DFT results

GGA-PBEsol predicts that AgNi2InSb (P3m1) (on the lattice of CoNi2InSb) has a resistivity times mean free path, ρλ (along c) of 21.97 10⁻¹⁶ Ω m².

GGA-PBEsol gives Al4P2AsSb (#38) ((001) biaxial strain, ε = +0.75%) an energy relative to the unstrained cell of 0.828 meV/atom and a mean in-plane stress, positive in tension of 0.785 GPa.

GGA-PBEsol gives RbLaHgBr6 (#149) (P = 1 GPa) a calculated band gap of 2.11 eV.

LDA gives rock-salt InP (Fm-3m) a shear modulus (Hill average) of 31.11 GPa, a Young's modulus (Hill average) of 83.56 GPa, an elastic constant C11 of 143.5 GPa, an elastic constant C12 of 61.44 GPa, an elastic constant C44 of 25.82 GPa and a highest zone-centre vibration of the computed cell of 273.4 cm⁻¹. In experiments on InP (F-43m), the shear modulus is 34.3 GPa (isotropic average of measured elastic constants). In experiments on InP (zincblende, F-43m), the Young's modulus is 92 GPa (single crystal, 300 K, any direction within (111) plane, derived from measured elastic constants, ultrasound velocity).

r²SCAN gives LaCuO2 (#194) a calculated band gap of 2.79 eV.

HISS predicts that CaS2 (Cmcm) has a lowest optical phonon at the zone centre (negative if imaginary) of -53.53 cm⁻¹.

GGA-PBEsol gives Y3Ru2Ni (P4/mmm) (-1% biaxial strain in the (110) plane) (remark: doubtful) a density of states within about 0.2 eV of the Fermi level of 0.416 states/eV per atom.

r²SCAN gives chalcopyrite CuGaTe2 (#122) (uniaxial strain ε = +1% along [100]) a volume of 27.4 Å³ per atom.

PET-OMAD-S (machine-learned potential) gives Sc6AlGaSi4 (#12) ((001) biaxial strain, ε = +1.6%) (remark: without LO-TO splitting) a highest zone-center phonon frequency of 376 cm⁻¹.

MACE-MPA-0 (machine-learned potential) gives Cd4Hg2S4TeSe (#1) ((001) biaxial strain, ε = +1.5%) (remark: without LO-TO splitting) a highest zone-center phonon frequency of 247 cm⁻¹.

r²SCAN predicts that BaCuZn3 (#107) (in the BaPtZn3 lattice) has a density of states within about 0.2 eV of the Fermi level of 0.586 states/eV per atom, a Drude plasma energy (mean over directions) of 4.759 eV, a Drude plasma energy (in the basal plane) of 5.107 eV, a Drude plasma energy (along c) of 3.972 eV, a resistivity times mean free path, ρλ (mean over directions) of 13.81 10⁻¹⁶ Ω m² and a resistivity times mean free path, ρλ (in the basal plane) of 11.92 10⁻¹⁶ Ω m².

GGA-PBEsol predicts that ordered Rb0.5K1.5S (#115) (remark: without LO-TO splitting) has a highest zone-center phonon frequency of 186 cm⁻¹.